DFT results

GW (G₀W₀@PBEsol) gives rhombohedral thallium bismuth sulfide TlBiS2 in R-3m, no. 166 a calculated direct band gap of 0.820 eV. In experiments on TlBiS2 (R-3m), the band gap is 0.4 eV.

hybrid DFT (HSE06) predicts that β-cristobalite SiO2 in Fd-3m, no. 227 (-1% (110) biaxial strain) has a calculated direct band gap of 7.114 eV. As measured, unstrained SiO2 (P42/mnm) has an optical gap of 8.75 eV (single crystal, 290 K, optical absorption threshold).

hybrid DFT (HSE06) gives a two-dimensional structure of MoSeTe a calculated direct band gap of 1.909 eV.

r2SCAN+rVV10 gives trigonal InAl3B2N6 in P3m1, no. 156 a calculated direct band gap of 1.223 eV.

hybrid DFT (HSE06) predicts that orthorhombic indium aluminum gallium arsenide In4AlGaAs6 in C222, no. 21 has a calculated direct band gap of 0.581 eV.

DFT-PBE gives TiO2-II (-3% strain applied along the [010] axis) a calculated direct band gap of 2.496 eV. Experiment gives unstrained TiO2 (anatase, I41/amd) a smallest direct gap of 3.5 eV.

PBE0@PBE gives monoclinic Mo4SSe7 in Cm, no. 8 (P = 2 GPa) a calculated direct band gap of 2.220 eV.

LAK predicts that orthorhombic barium hafnium lead oxide Ba3HfPb2O9 in Amm2, no. 38 (same cell size and shape as Ba3HfTi2O9) has a calculated direct band gap of 1.769 eV.

hybrid DFT (HSE06) gives cubic Al4PN3 in P-43m, no. 215 (remark: doubtful: the step to a band edge, which was taken from another method's bands, may not hold here) a calculated direct band gap of 0.659 eV.

revPBE predicts that tetragonal lanthanum scandium aluminum oxide LaScAl2O6 in P4/mmm, no. 123 (P = 15 GPa) has a calculated direct band gap of 2.604 eV.

DFT (LDA) predicts that monoclinic YLuSi2O7 in C2, no. 5 (-1.6% strain applied along the [001] axis) has a calculated direct band gap of 4.530 eV.

HSE06@PBE gives BeO in P42/mnm a calculated direct band gap of 9.087 eV. In experiments on BeO (P63mc), the band gap is 10.6 eV.

WC predicts that a two-dimensional structure of BP has a calculated direct band gap of 0.916 eV.

DFT-PBEsol predicts that monoclinic CsRbGe2I6 in Pm, no. 6 has a calculated direct band gap of 2.265 eV.

PW91 predicts that monoclinic Sn2Ge2SeTe3 in Cm, no. 8 has a calculated direct band gap of 0.479 eV.

GFN1-xTB (tight binding) gives monoclinic AlB5N3P3 in Cm, no. 8 (-2.4% (001) biaxial strain) a calculated direct band gap of 0.876 eV.